Calculated properties

According to MACE-MPA-0 (machine-learned potential), Al2TaNbO8 (C2) (remark: doubtful) has a volume per atom of 10.0 Å³ per atom.
At the GGA-PBEsol level, monoclinic Na2Sb2TeSe3 (Pm, no. 6) shows a volume per atom of 26.7 Å³ per atom.
According to GGA-PBE, rock-salt gallium arsenide (Fm-3m, no. 225) has a longitudinal sound speed in the polycrystalline material of 4.086 km/s, an isotropic aggregate VS of 1.873 km/s and a Debye temperature derived from elastic moduli of 232.8 K. Experimentally, GaAs (F-43m) has a longitudinal speed of sound of 5.15 km/s (acoustic velocity for backward Brillouin scattering) and a transverse speed of sound of 3.35 km/s (single crystal, 300 K, piezoelectrically active shear mode). Experimentally, GaAs (cubic, F-43m) has a Debye temperature of 344 K.
At the revPBE level, tetragonal hafnium oxide shows a volume per atom of 11.5 Å³ per atom. In the lab, HfO2 (P21/c) shows a volume of 11.53 Å³/atom (diffraction).
At the LDA (VWN) level, tetragonal Zn2Sb (P4/nmm, no. 129) shows a density of states within about 0.2 eV of the Fermi energy of 0.362 states/eV per atom.
At the PET-OMAD-S (machine-learned potential) level, CaAgAs (P-62m) (remark: without LO-TO splitting) shows a maximum zone-center phonon frequency (no LO-TO splitting) of 231 cm-1.
At the HSE level, TiSiO4 (P2) (+1.5% uniaxial strain along [001]) shows a computed lowest direct band-gap energy E_dir of 5.771 eV.
According to GGA-PBEsol, cotunnite-type magnesium hydride has a mass density of 1.801 g/cc, an average nearest-neighbor distance of 1.988 Å, a unit cell dimension a of 5.274 Å, a b-axis lattice constant of 3.082 Å, a cell parameter along the c axis of 5.972 Å and a shortest Mg nearest-neighbor distance of 1.963 Å. Experimentally, MgH2 (P42/mnm) has a density of 1.38 g/cm³.
At the HSE06@PBE level, cubic cesium magnesium fluoride (Pm-3m, no. 221) shows a computed band-gap energy of 9.14 eV.
According to LDA, orthorhombic PbSrHf2O6 (Amm2, no. 38) has a mass density of 9.131 g/cc, an average nearest-neighbor distance of 2.110 Å, a unit cell dimension a of 8.137 Å, a b-axis lattice constant of 5.744 Å, a cell parameter along the c axis of 5.819 Å and a mean Pb-site bond distance (CN = 12) of 2.925 Å.
At the PBE+D3 level, thortveitite-type indium germanate (C2/m, no. 12) (at 12 GPa) shows an effective mass of electrons of 0.25 m0.
According to GFN1-xTB (tight binding), orthorhombic In3AuP4 (Pmmm, no. 47) (remark: doubtful: it relaxed to a cell whose proportions differ from the given one's by over 8%; without LO-TO splitting) has a maximum zone-center phonon frequency (no LO-TO splitting) of 274 cm-1.